Measurements on TiO2 (I41/amd) find a band gap of 3.3 eV (anatase, powder, UV-vis diffuse reflectance). We ran vdW-DF3-opt1 on anatase titanium dioxide [I4₁/amd, tetragonal] and found that its calculated largest spacing between adjacent energy levels near the Fermi level is 2.123 eV and its calculated ε(lowest unoccupied) − ε(highest occupied) is 2.123 eV.
We ran HSE06 on In on the Be site (In_Be) in tetragonal Be₂Zn₂STe₃ [P4̄m2, tetragonal] (1 out of 8) and found that its calculated largest spacing between adjacent energy levels near the Fermi level is 1.050 eV and its calculated ε(lowest unoccupied) − ε(highest occupied) is 0.000 eV.
When Zn on the Ga site (Zn_Ga) (site 1 of 2) in monoclinic Ga₂B₃N₅ [Cm, monoclinic] (1 out of 6) is calculated with PBEsol, the calculated largest spacing between adjacent energy levels near the Fermi level is 2.679 eV and the calculated ε(lowest unoccupied) − ε(highest occupied) is 0.000 eV.
We ran HSE06 on Se substituting for Te in BeCu2SiTe4 [I-42m] (1 in 16) and found that its calculated largest spacing between adjacent energy levels near the Fermi level is 0.800 eV and its calculated ε(lowest unoccupied) − ε(highest occupied) is 0.800 eV.
We ran HSE06 on tetragonal AgCuHgSiSe₄ [I4̄, tetragonal] and found that its calculated largest spacing between adjacent energy levels near the Fermi level is 0.857 eV and its calculated ε(lowest unoccupied) − ε(highest occupied) is 0.857 eV.
We ran PBEsol on orthorhombic InPb₂I₅ [Fmmm, orthorhombic] and found that its calculated largest spacing between adjacent energy levels near the Fermi level is 1.734 eV and its calculated ε(lowest unoccupied) − ε(highest occupied) is 1.734 eV.
We ran HSE06 on a neutral Br-on-Pb antisite (Br_Pb) (site 2 of 2) in rhombohedral KNaPb₂Br₆ [R3, rhombohedral] (30 atoms per supercell) and found that its calculated largest spacing between adjacent energy levels near the Fermi level is 2.444 eV and its calculated ε(lowest unoccupied) − ε(highest occupied) is 0.000 eV.
When monoclinic CaPS₃ [P2₁/c, monoclinic] is calculated with r²SCAN+rVV10, the calculated largest spacing between adjacent energy levels near the Fermi level is 3.496 eV and the calculated ε(lowest unoccupied) − ε(highest occupied) is 3.496 eV.
We ran B3PW91 on orthorhombic SrAl₂Se₂Te₂ [Cccm, orthorhombic] and found that its calculated largest spacing between adjacent energy levels near the Fermi level is 3.356 eV and its calculated ε(lowest unoccupied) − ε(highest occupied) is 3.356 eV.
We ran DD-r²SCANH on a neutral Zn-on-Ca antisite (Zn_Ca) (site 1 of 2) in orthorhombic Ca₃ZnO₄ [Pmn2₁, orthorhombic] (32 atoms per supercell) and found that its calculated largest spacing between adjacent energy levels near the Fermi level is 5.074 eV and its calculated ε(lowest unoccupied) − ε(highest occupied) is 5.074 eV.
When Br on the O site (Br_O) (site 3 of 4) in tetragonal Ba₄Zr₃O₁₀ [I4/mmm, tetragonal] (1 out of 20) is calculated with r²SCAN+rVV10, the calculated largest spacing between adjacent energy levels near the Fermi level is 3.698 eV and the calculated ε(lowest unoccupied) − ε(highest occupied) is 0.000 eV.
When a neutral vacant As site (Va_As) in monoclinic Ba₂ZnAsSb [P2₁/m, monoclinic] (30 atoms per supercell) is calculated with r2SCAN, the calculated largest spacing between adjacent energy levels near the Fermi level is 0.756 eV and the calculated ε(lowest unoccupied) − ε(highest occupied) is 0.000 eV.
We ran LDA on Ti on the In site (Ti_In) in tetragonal ZnIn₂SnP₄ [I4̄2m, tetragonal] (1 out of 8) and found that its calculated largest spacing between adjacent energy levels near the Fermi level is 0.542 eV and its calculated ε(lowest unoccupied) − ε(highest occupied) is 0.000 eV.
We ran BEEF-vdW on a neutral vacant Ga site (Va_Ga) (site 2 of 2) in monoclinic Ga₃Al₄N₇ [C2/m, monoclinic] (42 atoms per supercell) (remark: doubtful: the moment doesn't fit the electron count, so bands are partly filled on this k-mesh) and found that its calculated largest spacing between adjacent energy levels near the Fermi level is 2.580 eV and its calculated ε(lowest unoccupied) − ε(highest occupied) is 0.000 eV.
When Cl on the O site (Cl_O) (next to 1 Ta) in monoclinic Ta₂VO₆ [C2/m, monoclinic] (1 out of 24) is calculated with HSE06 (remark: doubtful: the run may have ended in a false, metastable or unconverged electronic or spin state), the calculated largest spacing between adjacent energy levels near the Fermi level is 1.468 eV, the calculated ε(lowest unoccupied) − ε(highest occupied) is 1.468 eV and the net spin magnetization integrated over the cell is 11 μB.
We ran r²SCAN+D3(BJ) on tetragonal Cs₂SeF₂Cl₄ [I4/mmm, tetragonal] and found that its calculated largest spacing between adjacent energy levels near the Fermi level is 2.712 eV and its calculated ε(lowest unoccupied) − ε(highest occupied) is 2.712 eV.